DFT results

compound, symmetry, case, functional, calculated E_g^dir [eV], experiment
rhombohedral Al2GaLu4O12Sc, "R3, no. 146", -, BLYP, 4.189, -
InGaAl2P4, Pm, "+1.5% uniaxial strain along [010], other dimensions held", HSE06@PBE, 2.180, -
orthorhombic AlGa2N3, "Immm, no. 71", -3% uniaxial strain parallel to [100], HSE06@PBE, 2.796, "AlGa2N3 (alloy, P63mc): band gap = 4.09 eV (film, photoluminescence peak)"
rhombohedral STe4Zn5, "R3m, no. 160", "(0001) biaxial strain, ε = +1.2%", GGA-PBEsol, 0.532, -
CuAu-ordered AlGaN2, -, -, revPBE, 2.465, -
monoclinic O5SnW, "Pm, no. 6", "(001) biaxial strain, ε = -1.6%", HSE, 2.583, -
trigonal CaMn2Sb2, "P-3m1, no. 164", "(0001) biaxial strain, ε = -1.6%", r²SCAN, 1.074, -
monoclinic N7Sc4Y3, "C2/m, no. 12", -, HSE, 1.668, -
orthorhombic GeO8Ti3, "Cmmm, no. 65", "(010) biaxial strain, ε = -2.4%", optB88-vdW, 1.571, -
rhombohedral Al3Ga4P7, "R3m, no. 160", "R3m configuration, 14% heteroatomic pairs", GGA-PBE, 1.748, -
monoclinic Li7NaO4, "Cm, no. 8", "(010) biaxial strain, ε = +1%", HSE06@PBE, 5.889, -
InGaAl2Sb4, Pmm2, at 1 GPa, HSE06@PBE, 1.333, -
Li3BiS3, R3c, on the lattice of Li3BiSe3, PBE0, 4.220, -
hexagonal Ge3Si, "P6_3mc, no. 186", -, PW91, 0.211, -
cubic C4Si3Sn, "P-43m, no. 215", "(111) biaxial strain, ε = -0.5%", GFN1-xTB (tight binding), 2.085, -
monoclinic Br8HfTi, "P2, no. 3", constrained to the HfTiCl8 lattice, GGA-PBE, 1.635, -
trigonal CdS5SeZn5, "P3m1, no. 156", -, GGA-PBE, 1.214, -
cubic HfSe8Zr3, "P-43m, no. 215", 0.5 GPa, HSE06@PBE, 1.521, -
orthorhombic AsCa3P, "Pmm2, no. 25", -, LDA, 1.326, -
galena (PbS), "Fm-3m, no. 225", -, GW (G0W0 from PBE), 0.774, "smallest direct gap = 0.41 eV (rocksalt, 300 K, direct)"
rock-salt BaO, Fm-3m, -, HSE06@PBE, 3.490, "smallest direct gap = 3.98 eV (NaCl type, single crystal, 2 K, direct gap at X point)"
4H-SZn, -, relaxed from P63mc polymorph 2, WC, 2.093, band gap = 3.85 eV (4H)
orthorhombic GeO4Sn, "Cmmm, no. 65", -, HSE06@PBE, 2.776, -
rhombohedral AsGaInP, "R3m, no. 160", "(0001) biaxial strain, ε = +0.5%", r2SCAN+D3(BJ), 0.365, -